{"compound": "Ti₂Pb₃SiO₉", "space_group": "P4/mmm", "system": "under an applied pressure of 2.5 GPa", "method": "GGA-PBEsol", "lattice parameter a [angstrom]": 3.865, "lattice parameter c [angstrom]": 11.38, "mass density [g/cm^3]": 8.688, "avg. NN distance rNN [angstrom]": 2.040, "d_min(Si–first shell) [angstrom]": 1.726, "d_max from Si to its first coordination shell [angstrom]": 1.933}
{"compound": "AgCo₂Ho₂", "space_group": "P4/mbm", "method": "GGA-PBE", "lattice parameter a [angstrom]": 7.017, "lattice parameter c [angstrom]": 3.811}
{"compound": "Ni₆Fe₃SrAs₅", "space_group": "P6₃/mmc", "method": "GGA-PBE", "lattice parameter a [angstrom]": 6.988, "lattice parameter c [angstrom]": 10.29}
{"compound": "ordered Ge₀.₂₅Si₀.₇₅", "space_group": "C2/m", "method": "GGA-PBE", "lattice parameter a [angstrom]": 13.00, "unit-cell parameter b [angstrom]": 3.921, "lattice parameter c [angstrom]": 6.784, "mass density [g/cm^3]": 3.062, "avg. NN distance rNN [angstrom]": 2.386, "lattice angle β of the conventional cell [°]": 100.1}
{"compound": "MnCoBa₂O₅", "space_group": "Ima2", "method": "PBE+U", "lattice parameter a [angstrom]": 5.683, "unit-cell parameter b [angstrom]": 5.719, "lattice parameter c [angstrom]": 16.43}
{"compound": "layered perovskite MoSr₂O₄", "system": "under an applied pressure of 4 GPa", "method": "GGA-PBEsol", "lattice parameter a [angstrom]": 3.850, "lattice parameter c [angstrom]": 12.72, "mass density [g/cm^3]": 5.907, "avg. NN distance rNN [angstrom]": 2.100, "d_min(O–first shell) [angstrom]": 1.925, "d_max from O to its first coordination shell [angstrom]": 2.088, "experiment": "MoSr2O4 (K2MgF4 type, I4/mmm) at ambient pressure: a = 3.92, c = 12.84 Å"}
{"compound": "Al₂CaSi₂", "space_group": "P3̄m1", "system": "biaxially strained by +1% in the (0001) plane", "method": "GGA-PBE", "lattice parameter a [angstrom]": 4.199, "lattice parameter c [angstrom]": 7.041, "mass density [g/cm^3]": 2.320, "avg. NN distance rNN [angstrom]": 2.637, "d_min(Si–first shell) [angstrom]": 2.532, "d_max from Si to its first coordination shell [angstrom]": 2.594, "experiment": "unstrained Al2CaSi2 (trigonal Al2CaSi2-type, P-3m1): a = 4.137, c = 7.131 Å (298 K, single crystal X-ray diffraction)"}
{"compound": "Pr3Ni13B2", "space_group": "P6/mmm", "method": "GGA-PBE", "lattice parameter a [angstrom]": 5.039, "lattice parameter c [angstrom]": 10.92, "experiment": "a = 5.019 Å (298 K)"}
{"compound": "Sn2GeSi", "space_group": "R3m", "method": "GGA-PBE", "lattice parameter a [angstrom]": 4.345, "lattice parameter c [angstrom]": 21.27, "mass density [g/cm^3]": 4.843, "avg. NN distance rNN [angstrom]": 2.646, "d_min(Sn–first shell) [angstrom]": 2.632, "d_max from Sn to its first coordination shell [angstrom]": 2.688}
{"compound": "Nb₂Mo₂CN₃", "space_group": "I4/mmm", "system": "under an applied pressure of 10 GPa", "method": "r2SCAN meta-GGA", "lattice parameter a [angstrom]": 4.326, "lattice parameter c [angstrom]": 8.749, "mass density [g/cm^3]": 8.757, "avg. NN distance rNN [angstrom]": 2.154, "average distance from the Mo site to its 6 nearest neighbors [angstrom]": 2.171}
{"compound": "FeB-type TiSi", "space_group": "Pnma", "system": "-1.5% uniaxial strain along [010]", "method": "GGA-PBE", "lattice parameter a [angstrom]": 6.580, "unit-cell parameter b [angstrom]": 3.594, "lattice parameter c [angstrom]": 5.019, "mass density [g/cm^3]": 4.251, "avg. NN distance rNN [angstrom]": 2.479, "d_min(Ti–first shell) [angstrom]": 2.566, "experiment": "TiSi (Pnma): a = 6.55, b = 3.64, c = 4.99 Å (published cell of synthetic TiSi, on the paper's own axes); unstrained TiSi (Pnma): density 4.21 g/cm³ (X-ray)"}
{"compound": "Zn₂Fe₂C", "space_group": "Cmcm", "method": "GGA-PBE", "lattice parameter a [angstrom]": 2.607, "unit-cell parameter b [angstrom]": 25.67, "lattice parameter c [angstrom]": 9.733}